## cuprite (Cu2O), at p = 20 GPa
GW (G₀W₀@PBE) results
calculated band gap: 0.66 eV
measured: Cu2O (cubic, Pn-3m) at ambient pressure: band gap 2.17 eV (298 K)

## MgCuSn (space group F-43m)
GGA-PBEsol results
density of states within about 0.2 eV of the Fermi level: 0.341 states/eV per atom
mean Fermi velocity: 9.984 10⁵ m/s
shear modulus (Hill average): 38.86 GPa
Young's modulus (Hill average): 98.83 GPa
elastic constant C11: 122.2 GPa
elastic constant C12: 47.05 GPa

## cubic TiC
optB88-vdW results
volume: 10.1 Å³ per atom
measured: volume 10.13 Å³/atom (diffraction)

## CsCl-type LiAg (space group Pm-3m)
GGA-PBEsol results
resistivity at 300 K: 7.3 μΩ cm

## zincblende ZnS (space group F-43m), +4.5% shear deformation between [001] and [110]
PBEsol on HSE06 bands + spin-orbit coupling results
electron mobility at 300 K (mean over directions): 450.5 cm²/(V s)
hole mobility at 300 K (mean over directions): 73.12 cm²/(V s)
measured: unstrained ZnS (cubic, F-43m): electron mobility 165 cm²/(V s) (300 K), hole mobility 0.001 m²/(V s), or 10 cm²/(V s) (298 K)

## zinc-blende AlAs (space group F-43m)
HSE03 results
calculated band gap: 1.95 eV
measured: band gap 2.15 eV (300 K)

## rocksalt CaS, -1.2% strain applied along the [001] axis
GGA-PBEsol results
density: 2.706 g/cm³
mean distance to the nearest neighbour: 2.782 Å
shortest distance from Ca to its first shell of neighbours: 2.782 Å
longest distance from Ca to its first shell of neighbours: 2.821 Å
mean transverse strain: 0.174 %
measured: unstrained CaS (Fm-3m): density 2.61 g/cm³

## TlMgBi (space group P4/nmm)
GGA-PBE results
remark: doubtful: it includes the strain energy of another functional's geometry
energy of formation: -0.16 eV per atom

## Rh3Pt (space group Pm-3m)
GGA-PBEsol results
bulk modulus: 296 GPa

## B1 BaS
GGA-PBEsol results
lattice constant a: 6.331 Å
density: 4.433 g/cm³
mean distance to the nearest neighbour: 3.166 Å
mean distance from S to its 6 nearest neighbours: 3.166 Å
measured: a = 6.384 Å, density 4.3 g/cm³ (cubic, 293 K)

## ordered In0.5Ga0.5N (space group P3m1), (0001)-plane biaxial strain: -1%
HSE06@PBE results
calculated smallest direct gap: 1.374 eV
measured: In0.5Ga0.5N (alloy, wurtzite, P63mc): band gap 1.75 eV (film, 295 K, optical absorption)

## HfNiGe (space group F-43m), (001)-plane biaxial strain: -3.6%
LDA (VWN) results
calculated band gap: 0.48 eV